DFT results

| crystal | space group | system | method | remark | result | experimental value |
|---|---|---|---|---|---|---|
| rhombohedral Al2 O4 Sn1 | No. 146 | - | HSE06 | - | formation energy -2.50 eV/atom | - |
| Mg3PdPt4 | Pbam | (031) surface | r²SCAN | - | surface energy 1.55 J/m2 | - |
| orthorhombic Al1 Ba2 Pd2 (110) surface | No. 43 | - | r²SCAN | - | surface energy 0.63 J/m2 | - |
| monoclinic Cl4 In2 Mg1 O2 | No. 12 | gap: HSE06, wavelength: 589, thickness: 500 | an independent-particle absorption spectrum (r2SCAN, shifted to HSE06's gap) | - | Abbe number 35.8 | - |
| orthorhombic CH₂O₂ | No. 33 | - | r²SCAN | - | volume 9.8 Å³/atom | - |
| HgU2O7 | C2/m | gap: HSE06, wavelength: 589, thickness: 500 | PBE with spin-orbit coupling, by independent particles and with the shift to HSE06's gap | - | electronic permittivity by independent particles with spin-orbit coupling 7.13 | - |
| hexagonal P1 Pd1 Sm1 | No. 194 | - | r²SCAN | - | volume 19.6 Å³/atom | - |
| trigonal Ca1 Cd1 Li4 O4 | No. 164 | - | r²SCAN | - | volume 10.2 Å³/atom | - |
| TiN: the TiN(001) surface with 1 Cl and 2 H added, and 1 N removed, structure b31aa1 | - | - | Our DFT code (PBEsol) | - | energy from the start -2.94 eV | - |
| α-dysprosium(III) sulfide (101) surface | - | - | r²SCAN | - | surface energy 0.81 J/m2 | - |
| hexagonal Br1 La2 Os2 (0001) surface | No. 187 | - | r²SCAN | - | surface energy 0.37 J/m2 | - |
| rhombohedral cesium hexafluoroaurate (CsAuF₆) | No. 148 | - | r²SCAN | - | hole self-trapping energy 0.48 eV; depth of the self-trapped hole's level 1.02 eV | - |
| YInF6 | Pmn21 | - | r2SCAN+rVV10 | - | holes' distance to the next band at their edge 0.06 eV; electrons' least distance to the next band, among the states near their edge 2.28 eV; holes' least distance to the next band, among the states near their edge 0.00 eV; distance from the electrons' edge to the other spin's 0.00 eV; distance from the holes' edge to the other spin's 0.00 eV | - |
| D022 Pd₃In | - | - | r2SCAN+rVV10 | - | net magnetic moment 0.00 μB/atom | - |
| crystal of SnS with sodium doping of 10^17.9 per cm³, thermally annealed at 275 °C following 295 °C growth at anion share 1 under hydrogen at 10^−2.5 bar | - | - | VASP (PBEsol) | hydrogen from H2 or its compound with the anion, whichever gives it the lower chemical potential; an upper limit | log10 of the compensating charge per cm³ 12 | - |
| ThZrIr2Sb2 | I-42d | - | r2SCAN+D4 | - | density 11.37 g/cm³; energy above competing phases 42 meV/atom | - |
| monoclinic Ca1 Te3 Th1 | No. 12 | - | r²SCAN | - | net magnetic moment 0.00 μB/atom | - |
| tetragonal P2 Pd2 Rb1 (001) surface | No. 123 | - | r²SCAN | - | surface energy 0.31 J/m2 | - |
| Rh6BeSn5B | P-62m | - | r²SCAN | - | volume 16.3 Å³/atom | - |
| tetragonal Er5 Pt3 | No. 140 | - | r²SCAN | - | volume 22.7 Å³/atom | - |
| orthorhombic Ge2 In1 La2 Pb1 Pt2 | No. 71 | - | r²SCAN | - | formation energy -0.89 eV/atom | - |
| α-Ga2O3 | R-3c | - | r2SCAN+rVV10 | - | mean electron effective mass 0.26 m_e | Ga2O3 (alpha (corundum, rhombohedral), R-3c): electron mass = 0.316 m_e (film, along c, infrared ellipsometry) |
| Ag(0.15% In) with Σ5(310) grain boundaries and 25 nm grain size | - | - | Our DFT code (PBE) with saddles | - | solute left in the grains 0.145 at%; segregation energy -0.108 eV | - |
| monoclinic F1 I1 Te1 Th1 | No. 11 | - | HSE06 | - | calculated least direct gap 2.56 eV | - |
| cubic Ag1 Au1 La2 (110) surface | No. 225 | - | GGA-PBE | - | surface energy 0.71 J/m2 | - |
| AuIn2 | Fm-3m | (100) surface | r2SCAN+rVV10 | - | work function 4.42 eV | - |
| monoclinic As2 Mg1 O6 | No. 15 | - | GGA-PBEsol | - | calculated band gap 3.04 eV | - |
| orthorhombic Pd2 Tl1 Tm5 | No. 63 | - | r²SCAN | - | volume 24.5 Å³/atom | - |
| orthorhombic Cl3 Sr1 Tl1 | No. 62 | - | r2SCAN+rVV10 | - | density 4.59 g/cm³; cohesive energy 3.88 eV/atom | - |
| −1.5% strained Pt/Ir/Ru(0001) surface at a temperature of 75 °C and a pressure of 100 Pa | - | - | VASP (RPBE) | counted from water less hydrogen | energy of adsorbed O 2.11 eV | - |
| orthorhombic Ac2 Pt1 | No. 62 | - | r²SCAN | - | density 10.10 g/cm³; energy above competing phases 65 meV/atom; cohesive energy 5.08 eV/atom; states at Fermi level 0.97 per eV per atom | - |
| triclinic ferric arsenate (FeAsO₄) | No. 2 | - | r2SCAN+U | - | formation energy -1.54 eV/atom | FeAsO4 (P21/c): formation enthalpy = -899 kJ/mol, or -1.553 eV/atom (298.15 K, calorimetry) |